Compound; Space group; System; Theory; Calculated band gap [eV]; lab value
ordered Cd0.2Zn0.8S; R3m; under +1.8% shear between [0001] and [11-20]; RS-DDH; 2.93; Cd0.2Zn0.8S (alloy, F-43m): band gap 3.25 eV (film, 190 nm, optical absorption)
CsKAsH; P3m1; -; DFT-PBEsol; 0.75; -
PbSnSSe; R-3m; -; OFR2; 0.00; -
SrCaZrPbO6; R3; -1.6% [1-100] uniaxial strain; DFT (LDA); 2.49; -
ZrRhPdAu; Pmmm; +1.6% [010] uniaxial strain; SOGGA; 0.00; -
Mg2NH; R-3m; -; DD-RSH-CAM; 2.76; -
NaMoCl6; R-3; +1% uniaxial strain along [0001]; DFT-PBEsol; 0.00; -
Cs2K3NaH4Br2; Amm2; -; DSH; 5.43; -